Calculated properties

At the r²SCAN+U level, CrVF$_{5}$ (C2/c, No. 15) shows a site magnetic moment (max.) of 3.06 μ_B, a magnetisation μ$_{0M}$ of 0.00 T and a ferromagnetic stabilization energy relative to the lowest competing magnetic order of -1.5 meV per magnetic atom. Experimentally, CrVF5 (C2/c) has a saturation moment per atom of 0.123 μB.
At the HSE06 level, Si3H3OBr7·2H2O (P1) shows a calculated minimum direct band gap of 5.43 eV.
According to r²SCAN with spin-orbit coupling, Zr$_{2}$TiSe$_{6}$ (P$\bar{3}$m1, No. 164) has an E$_{g}$ (r2SCAN+SOC) of 0.12 eV.
At the r²SCAN+rVV10 level, PtCOCl$_{2}$ (P$\bar{1}$, No. 2) shows a formation energy of -0.71 eV per atom.
At the r²SCAN+rVV10 level, Y2BrCl2 (C2/m) shows a magnetic moment of 0.00 μ_B/atom.
According to HSE06, NiCoFeO4 (Imma) has a site magnetic moment (max.) of 4.00 μ_B and a magnetisation μ$_{0M}$ of 0.49 T.
At the r²SCAN fit to orders level, AgCrS$_{2}$ (R3m, No. 160) (transition: Néel) shows a mean-field Néel temperature T_N from energy mapping of 114 K, a Weiss constant from a fit to ordered spin states of 114 K and a width of the magnon spectrum from mapping the energies of magnetic orders onto a spin model of 35 meV. In the lab, it shows a Curie-Weiss temperature of -55 K.
According to r²SCAN (on a learned potential's structures, which DFT didn't relax again where its forces were small, with any size correction from that potential's own relaxations), Na$_{2}$WO$_{4}$ (Fd$\bar{3}$m, No. 227) (ion: Na, by: vacancy, directions: 1) has a Na migration energy E$_{m}$ (vacancy mechanism) of 0.61 eV.
At the r²SCAN level, Li$_{5}$CuN$_{2}$ (P6/mmm, No. 191) shows a D$_{calc}$ of 2.43 g/cm³, a ΔE vs. competing phases of 7 meV atom⁻¹ and an atomisation energy per atom of 3.09 eV per atom.
At the r²SCAN+rVV10 level, LaIrSe2S (Pnma) shows a D$_{calc}$ of 8.19 g/cm³, a ΔE vs. competing phases of 35 meV atom⁻¹ and an atomisation energy per atom of 5.46 eV per atom.
At the r²SCAN level, YMgS$_{2}$F (P4/nmm, No. 129) shows a formation energy of -2.65 eV per atom.
At the HSE06 level, LiBeBO$_{3}$ (C222, No. 21) shows a calculated E$_{gap}$ of 8.62 eV.
According to r²SCAN+rVV10, CsNiCl3 (P63/mmc) has a site magnetic moment (max.) of 1.59 μ_B, a magnetisation μ$_{0M}$ of 0.00 T and a ferromagnetic stabilization energy relative to the lowest competing magnetic order of -6 meV per magnetic atom. Experiment gives it an ordered moment of 1.05 μB (for Ni, extrapolated to 0 K).
At the PBE level, inverse spinel Co$_{2}$TiO$_{4}$ (Imma, No. 74) shows an atomic volume of 10.6 Å3/atom.
At the r²SCAN level, Ba$_{3}$U$_{2}$Zr$_{2}$O$_{13}$ (I4/mmm, No. 139) (non-spin-polarized) shows an atomic volume of 14.8 Å3/atom.
At the HSE06 level, Ag2TcCl6 (R-3) shows a calculated E$_{gap}$ of 2.62 eV.
According to r²SCAN, LiSnBi (F$\bar{4}$3m, No. 216) has a formation energy of -0.16 eV per atom.
At the HSE06 level, Ag2GaBS4 (I-4) shows a calculated minimum direct band gap of 2.95 eV.
According to r²SCAN+D4, CNCl$_{3}$ (Cmc2$_{1}$, No. 36) has a D$_{calc}$ of 1.91 g/cm³ and a ΔE vs. competing phases of 260 meV atom⁻¹.
At the r²SCAN level, Sr3Co2O7 (I4/mmm) shows a D$_{calc}$ of 5.67 g/cm³, a ΔE vs. competing phases of 50 meV atom⁻¹, an atomisation energy per atom of 5.04 eV per atom and a density of states at the Fermi level of 0.39 per eV per atom.
According to r²SCAN, SnCdFr2Po4 (C2) has a D$_{calc}$ of 6.55 g/cm³ and a ΔE vs. competing phases of 2 meV atom⁻¹.
At the r²SCAN level, MnFeCoSi (F$\bar{4}$3m, No. 216) shows a magnetic moment of 1.00 μ_B/atom. Experimentally, MnFeCoSi (F-43m) has a saturation moment per atom of 1.012 μB (5 K, SQUID magnetometry).
According to r²SCAN+rVV10, Cs$_{4}$CoO$_{2}$Te (Immm, No. 71) has a D$_{calc}$ of 3.32 g/cm³, a ΔE vs. competing phases of 177 meV atom⁻¹ and an atomisation energy per atom of 3.20 eV per atom.
At the r²SCAN level, K$_{2}$Cu(CO$_{3}$)$_{2}$ (C2/m, No. 12) shows an atomic volume of 13.7 Å3/atom. When K2Cu(CO3)2 (Fdd2) is measured, the volume is 14.11 Å³/atom (diffraction).